{"compound": "ZrPt3Se8", "space_group": "C2/m", "system": "uniaxially strained by +3% along [001]", "method": "PBE", "density of states within about 0.4 eV of the Fermi level [states/eV per atom]": 0.264}
{"compound": "ordered GaSe0.25S0.75", "space_group": "P-3m1", "system": "P-3m1 chemical order, 0% hetero-pairs", "method": "PET-OMat-S+D3(BJ) (machine-learned potential)", "formation energy [eV per atom]": -0.67}
{"compound": "BiSb3Te6", "system": "2D form", "method": "PBEsol", "lattice constant a [Å]": 4.261, "lattice constant b [Å]": 7.393, "mean distance to the nearest neighbour [Å]": 3.009, "height between the outermost atoms [Å]": 7.410}
{"compound": "GaP (gallium phosphide)", "space_group": "R-3m", "method": "r²SCAN", "energy relative to the zinc blende structure [meV/atom]": 150.0}
{"compound": "Hf2ZrC2N", "space_group": "P-3m1", "method": "MACE-MPA-0 (machine-learned potential)", "volume [Å³ per atom]": 12.5}
{"compound": "SnSi5", "space_group": "I-4m2", "system": "uniaxial ε_[100] = -3.6%, ε_⊥ = 0", "method": "PBEsol", "energy relative to the unstrained cell [meV/atom]": 14.60, "uniaxial stress, positive in tension [GPa]": -5.691}
{"compound": "Cd6S3Se2Te", "space_group": "Cm", "method": "PBEsol", "volume [Å³ per atom]": 27.4}
{"compound": "Au4GeSiSb4", "space_group": "Amm2", "method": "MACE-MPA-0 (machine-learned potential)", "volume [Å³ per atom]": 24.3}
{"compound": "dhcp Pd", "space_group": "P63/mmc", "lab value": "Pd (Fm-3m): volume 14.75 Å³/atom (diffraction)", "method": "WC", "volume [Å³ per atom]": 14.7}
{"compound": "W2MoS3Se3", "space_group": "Cm", "system": "(001) biaxial strain, ε = +0.75%", "method": "GFN1-xTB (tight binding)", "energy relative to the unstrained cell [meV/atom]": 1.265, "mean in-plane stress, positive in tension [GPa]": 1.479}
{"compound": "MnPt5Ni6", "space_group": "P4/mmm", "system": "(001) biaxial strain, ε = +1%", "method": "PET-OMat-S (machine-learned potential)", "volume [Å³ per atom]": 13.2}
{"compound": "VSiC2", "space_group": "P63mc", "method": "PET-OMat-S (machine-learned potential)", "elastic constant C44 [GPa]": 50.61}